crystal; symmetry; case; method; remark; result; expt.
HfTa₃CN₃; Pm3̄m, #221; -; DFT (r2SCAN); without LO-TO splitting; highest zone-center phonon frequency 568 cm-1; -
La₂GaSn; Amm2, #38; -; PBEsol+SOC; -; "density of states within about 0.2 eV of the Fermi level 1.041 states/eV per atom; mean Fermi velocity 2.311 10⁵ m/s"; -
GdVO₄; I4₁/amd, #141; -; PBE0; -; net magnetic moment 1.17 μB/atom; -
BaAu₃Ge; I4mm, #107; -; TM; doubtful: the cell isn't fully relaxed; density of states within about 0.2 eV of the Fermi level 0.396 states/eV per atom; -
CsKCa₂Sb₂; P4mm, #99; -; TASK; doubtful; hole mass (harmonic mean over directions) 3.481 m_e; -
rhombohedral GeTe; -; -1% uniaxial deformation along [11̄00]; hybrid DFT (HSE06); -; mean transverse strain 0.343 %; -
Zn5S3SeTe; Imm2; -; Stillinger-Weber (force field); -; lowest optical phonon at the zone centre (negative if imaginary) 54.08 cm⁻¹; -
Mg₂SiO₄; P3̄m1, #164; +1% (0001) biaxial strain; DFT (r2SCAN); without LO-TO splitting; highest zone-center phonon frequency 980 cm-1; unstrained Mg2SiO4 (spinel, Fd-3m): highest zone-centre phonon 837 cm⁻¹ (powder, micro-Raman)
Mn₂RuGa₃; P4/mmm, #123; -; PBEsol+DMFT; -; "largest lasting moment of a d shell in the paramagnet 3.045 μB; largest instantaneous moment of a d shell 3.310 μB"; -
TaPd₂P₂; P3̄m1, #164; -; DFT (LDA); -; volume 15.2 Å³/atom; -
ordered ZnSe₀.₄Te₀.₆; R3m, #160; -; PET-OMAD-S+D3(BJ) (machine-learned potential); -; "shear modulus (Hill average) 24.65 GPa; Young's modulus (Hill average) 64.86 GPa; elastic constant C11 97.22 GPa; elastic constant C12 41.07 GPa; elastic constant C13 36.66 GPa; elastic constant C33 104.9 GPa"; -
Ta₃ZrW₂; P4/mmm, #123; -; r²SCAN+SOC; -; calculated band gap 0.00 eV; -
GdSnN; P4/nmm, #129; at a pressure of 0.5 GPa; HSEsol; -; calculated band gap 0.00 eV; -
Y4C3; I-43d; -; HISS; -; "calculated smallest direct gap 1.463 eV; hole mass (harmonic mean over directions) 0.250 m_e"; -
YLuZnIn; I4̄m2, #119; -; hybrid DFT (HSE06); -; calculated band gap 0.00 eV; -
HfZrAg; I4mm; -; optPBE-vdW; -; "density of states within about 0.2 eV of the Fermi level 0.532 states/eV per atom; mean Fermi velocity 4.279 10⁵ m/s"; -
GaAlN2; Pmn21; -3% biaxial strain in the (001) plane; HSE06+BSE; -; refractive index at 589 nm with excitons 2.274; -
stannite Cu2CdGeSe4; I-42m; -; PET-MAD-S 1.6 (machine-learned potential); -; volume 23.1 Å³/atom; -
LiNbPtCd; F4̄3m, #216; -; hybrid DFT (HSE06); -; calculated smallest direct gap 1.308 eV; -
LuInW₂O₈; P3̄m1, #164; -; hybrid DFT (HSE06); -; calculated band gap 5.35 eV; -
TiZnAl; P-6m2; -; hybrid DFT (HSE06); -; "elastic constant C13 56.00 GPa; elastic constant C33 224.5 GPa; elastic constant C44 98.32 GPa; Poisson's ratio (Hill average) 0.198; longitudinal speed of sound in a polycrystal 6.853 km/s; transverse speed of sound in a polycrystal 4.207 km/s"; -
In₂Al₂NP₃; Amm2, #38; -; MACE-MPA-0+D3(BJ) (machine-learned potential); -; volume 19.6 Å³/atom; -
BN; Fmm2; -; rVV10; -; formation energy -1.32 eV/atom; BN (phase not stated): formation enthalpy -254.1 kJ/mol (298 K)
InAl3NSb3; R3m; -; DFT (LDA); -; lowest optical phonon at the zone centre (negative if imaginary) 36.16 cm⁻¹; -